WIr2Cu in No. 139
functional: MACE-MPA-0 (machine-learned potential)
lowest optical phonon at the zone centre (negative if imaginary): 115.3 cm⁻¹

AuSnBi in No. 216
functional: PBEsol+SOC
mean Fermi velocity: 6.534 10⁵ m/s

ordered CdS0.5Te0.5 in No. 141
functional: r2SCAN
density: 6.576 g/cm³
mean distance to the nearest neighbour: 2.721 Å
lattice constant a: 5.803 Å
lattice constant c: 11.53 Å
mean distance from Te to its 6 nearest neighbours: 2.976 Å

LaAl4AgS8 in R3m
functional: PBEsol
remark: without LO-TO splitting
highest zone-center phonon: 461 cm⁻¹

Y2ZrInN in No. 123
functional: PBEsol
resistivity times mean free path, ρλ (in the basal plane): 14.74 10⁻¹⁶ Ω m²
resistivity times mean free path, ρλ (along c): 19.56 10⁻¹⁶ Ω m²
Poisson's ratio (Hill average): 0.233
longitudinal speed of sound in a polycrystal: 5.592 km/s
transverse speed of sound in a polycrystal: 3.301 km/s
elastic Debye temperature: 399.7 K

ordered Zr3Mo0.5W1.5 in No. 38
functional: optB88-vdW
density of states within about 0.2 eV of the Fermi level: 1.477 states/eV per atom

NaLiMgSe2 in I-4m2
functional: HSE06
volume: 23 Å³ per atom

Rb2K2CdP2 in R-3m
functional: PET-OMat-S (machine-learned potential)
lowest optical phonon at the zone centre (negative if imaginary): 44.86 cm⁻¹
mean lattice thermal conductivity at 300 K: 0.606 W/(m K)
lattice thermal conductivity across the c axis at 300 K: 0.591 W/(m K)
lattice thermal conductivity along the c axis at 300 K: 0.635 W/(m K)
mean lattice thermal conductivity at 300 K with a single isotope of each element: 0.607 W/(m K)

MgPbSe2 in P-3m1
functional: N12-SX
calculated smallest direct gap: 1.403 eV
hole mass (harmonic mean over directions): 0.274 m_e

LiS8 in No. 2, at a pressure of 3 GPa
functional: rVV10
longest distance from S to its first shell of neighbours: 1.928 Å
change in volume: -8.977 %

CsRbBr2F2 in I4mm, at 1 GPa
functional: optPBE-vdW
volume: 28 Å³ per atom

LaScPt2Ga2 in P-3m1
functional: optB88-vdW
volume: 20 Å³ per atom

Nb5VMo2 in C2, -4.5% uniaxial strain along [100]
functional: HSE06
calculated band gap: 0.0 eV

MgV2Cl6 in No. 12
functional: HSE06+D3(BJ)
remark: not the ground state
calculated band gap: 4.0 eV

zinc silicon nitride in No. 122
functional: HSE06
volume: 10 Å³ per atom

BaO4I2 in No. 68
functional: SevenNet-l3i5 (machine-learned potential)
formation energy: -1.0 eV per atom

ordered Cs0.5Rb0.5CdP in No. 99
functional: PET-MAD-S 1.6 (machine-learned potential)
lowest optical phonon at the zone centre (negative if imaginary): 62.88 cm⁻¹
mean lattice thermal conductivity at 300 K: 1.879 W/(m K)
lattice thermal conductivity across the c axis at 300 K: 2.398 W/(m K)
lattice thermal conductivity along the c axis at 300 K: 0.840 W/(m K)
mean lattice thermal conductivity at 300 K with a single isotope of each element: 1.893 W/(m K)

NaLa2TaO6 in R3
functional: MACE-MPA-0+D3(BJ) (machine-learned potential)
volume: 14 Å³ per atom

BaCuBiSe3 in No. 11
functional: r2SCAN
remark: without LO-TO splitting
highest zone-center phonon: 181 cm⁻¹

ordered In0.5Ga0.5N in No. 160, at a pressure of 4 GPa
functional: vdW-DF2
calculated band gap: 0.4 eV
experiment: In0.5Ga0.5N (alloy, wurtzite, P63mc): band gap = 1.75 eV (film, 295 K, optical absorption)

Ba2PtO4 in No. 65
functional: MACE-MPA-0 (machine-learned potential)
bulk modulus: 76 GPa

ScCu3Ga2O6 in No. 164
functional: SCAN
remark: doubtful: it includes the strain energy of another functional's geometry
formation energy: -1.9 eV per atom

Ni2Cu2Ge in P-3m1
functional: r2SCAN
formation energy: 0.0 eV per atom

Ge4RuP4 in No. 1, under biaxial strain of +1.5% in the (001) plane
functional: DD-r2SCANH
calculated band gap: 1.6 eV